How well do first-principles methods describe silver subfluoride (Ag2F) (P-3m1)?

Thermal expansion at 300 K
- calculated, DFT (PBEsol): 23.58 10⁻⁶/K
- calculated, PET-OMAD-S (machine-learned potential): 21.02 10⁻⁶/K
- measured: 23 10⁻⁶/K (295 K, neutron powder diffraction)

Formation energy
- calculated, rev-vdW-DF2: -0.736 eV/atom
- calculated, r2SCAN meta-GGA: -0.847 eV/atom
- calculated, DFT (PBEsol): -0.681 eV/atom
- calculated, SCAN: -0.832 eV/atom
- calculated, PET-MAD-S 1.6 (machine-learned potential): -0.854 eV/atom
- calculated, SevenNet-0 (machine-learned potential): -0.697 eV/atom
- calculated, r2SCAN+D4: -0.853 eV/atom
- calculated, HSE06 hybrid DFT: -0.738 eV/atom
- calculated, DFT (PBE): -0.696 eV/atom
- calculated, PW91: -0.722 eV/atom
- calculated, r2SCAN+rVV10: -0.858 eV/atom
- calculated, the RPA on formation and cohesion (on r2SCAN's orbitals): -0.71 eV/atom
- calculated, AM05: -0.676 eV/atom
- measured: -211 kJ/mol, or -0.729 eV/atom (formation enthalpy, 298.15 K)
- measured: -210.9 kJ/mol, or -0.7286 eV/atom (formation enthalpy, 298 K)
- measured: -50.3 kcal/mol, or -0.727 eV/atom (formation enthalpy)

Superconducting temperature
- calculated, isotropic Eliashberg theory in PBEsol: 0 K
- calculated, anisotropic Eliashberg theory in PBEsol: 0 K
- calculated, r2SCAN meta-GGA: 0 K
- measured: 0.066 K (hexagonal)